According to DFT-PBEsol, a (10-10) slab of TaN (t ≈ 8 Å, outermost Ta atoms replaced with Zr) has a theoretical E<sub>gap</sub> of 0.00 eV.
At the PBE0@PBE level, HfZr<sub>2</sub>GeSi<sub>2</sub>N<sub>8</sub> in #6 shows a theoretical E<sub>gap</sub> of 4.09 eV.
In the lab, bulk ZrO2 (phase not stated) shows a band gap of 5.8 eV (indirect). According to HSE06@PBE, a (100) slab of rutile-type ZrO<sub>2</sub> (7.4 Å thick film) has a theoretical E<sub>gap</sub> of 5.45 eV.
According to DFT-PBE, Mg<sub>4</sub>Zn<sub>3</sub>O<sub>7</sub> in #12 has a theoretical E<sub>gap</sub> of 2.07 eV.
At the hybrid DFT (HSE06) level, a (010) slab of RuTe<sub>2</sub> (t ≈ 13 Å, outermost Te atoms replaced with Se) shows a theoretical E<sub>gap</sub> of 0.80 eV.
Measurements on InP (P63mc) find a band gap of 1.42 eV (nanostructure, 300 K, photoluminescence). According to PBE+D4, a (11-20) slab of wurtzite InP (4.2 Å thick film) has a theoretical E<sub>gap</sub> of 2.02 eV.
At the DFT (r2SCAN) level, Ga2Al3Sb5 in Imm2 shows a theoretical E<sub>gap</sub> of 1.12 eV.
At the HSE06@PBE level, Ag<sub>3</sub>SnP<sub>7</sub> in #11 shows a theoretical E<sub>gap</sub> of 1.06 eV.
At the vdW-DF level, a sheet of YNbSe4 in P2/m (1 layer) shows a theoretical E<sub>gap</sub> of 0.00 eV.
At the TPSS level, ordered AgBr<sub>0.25</sub>Cl<sub>0.75</sub> in #221 shows a theoretical E<sub>gap</sub> of 0.84 eV.
At the DFT-PBEsol level, a (110) slab of PtAl<sub>4</sub> in #87 (4.4 Å thick film) shows a theoretical E<sub>gap</sub> of 0.00 eV.
According to PBE0, the (100) surface of MgCoO2 in Pmn21 (9.8 Å film) (remark: not the ground state) has a theoretical E<sub>gap</sub> of 3.72 eV.